Calculated properties

When WC-type molybdenum mononitride (space group P-6m2, No. 187) is calculated with MS0, the volume per atom is 10.1 Å³ per atom. Measurements on MoN (P63mc) find a volume of 10.01 Å³/atom (diffraction).
We ran r2SCAN meta-GGA on tetragonal AsBa2Cs2Sb (space group P4mm, No. 99) (at 2 GPa) and found that its volume per atom is 44.0 Å³ per atom.
When tetragonal Cu2I4Zn (space group I-42m, No. 121) is calculated with r2SCAN meta-GGA, the volume per atom is 31.4 Å³ per atom.
We ran PET-OMat-S (machine-learned potential) on Rh2CdHg3 (space group Cmmm) and found that its volume per atom is 18.7 Å³ per atom.